Q: What does MS2 give for B2 MgAg (Pm-3m)?
A: The lattice constant a is 3.289 Å.
In the lab, it shows a = 3.31 Å (β, cP2).

Q: What does PBE0 give for α-copper thiocyanate?
A: The calculated least direct gap is 4.41 eV.
Measurements on CuSCN (rhombohedral beta-CuSCN, R3m) find a smallest direct gap of 3.84 eV (film, UV-vis absorption).

Task: estimate the LDA result for LiGdF4 (I41/a).
Answer: formation energy -3.95 eV per atom

Task: estimate the LAK result for Sb5O7I (No. 14).
Answer: lattice constant a 6.976 Å, lattice constant b 13.083 Å, lattice constant c 13.944 Å and cell angle β 120.45 degrees

Q: What does PBE0 give for thenardite (sodium sulphate)?
A: The lattice constant a is 5.886 Å, the lattice constant b is 9.858 Å and the lattice constant c is 12.318 Å.
In the lab, it shows a = 5.868, b = 9.829, c = 12.302 Å (diffraction, on the paper's own axes).

Q: What does rVV10 give for calcite CaCO3 (R-3c)?
A: The volume is 12.4 Å³ per atom.
Measurements on CaCO3 (R-3c) find a volume of 12.22 Å³/atom (diffraction).

Q: What does vdW-DF2 give for mercury chromium selenide (HgCr2Se4) (No. 227)?
A: The lattice constant a is 11.231 Å.
In experiments on HgCr2Se4 (Fd-3m), a = 10.743 Å (spinel).

Task: estimate the RPBE result for rutile zinc difluoride (remark: of the electrons alone, at long wavelengths).
Answer: refractive index 1.59 and birefringence 0.0372
In experiments on it, the refractive index is 1.497 (rutile, single crystal).